DFT results

## CrWF7 in P-1
r²SCAN+U+rVV10 results
atomic volume: 13.1 Å³ per atom

## Ag3InGeO5 in P21/m
r²SCAN+rVV10 results
atomic volume: 13.2 Å³ per atom

## Pd2O3 in Cmmm
r2SCAN results
atomic volume: 11.4 Å³ per atom

## Cu5Se3 in P42/mnm
r²SCAN+rVV10 results
atomic volume: 16.5 Å³ per atom

## Li3NbO4 in P-1
r2SCAN results
atomic volume: 11.1 Å³ per atom
experiment: Li3NbO4 (C2/m): volume = 9.48 Å³/atom (300 K, diffraction)

## BaCaPtAs2 in P63mc
r2SCAN results
atomic volume: 25.9 Å³ per atom

## RbSrFe3O6 in P2_1
r²SCAN+U results
atomic volume: 18.2 Å³ per atom

## BiVSiO6 in P1
r²SCAN+rVV10 results
atomic volume: 12.7 Å³ per atom

## ZnGa2SiO6 in Aem2
r2SCAN results
atomic volume: 10.1 Å³ per atom

## Pt3Se2 in Pnnm
r²SCAN+rVV10 results
atomic volume: 18.3 Å³ per atom

## Co2GeTe5 in Pnma
r²SCAN+rVV10 results
atomic volume: 24.6 Å³ per atom

## Cu4ZnS3 in C2
r²SCANh results
atomic volume: 16.0 Å³ per atom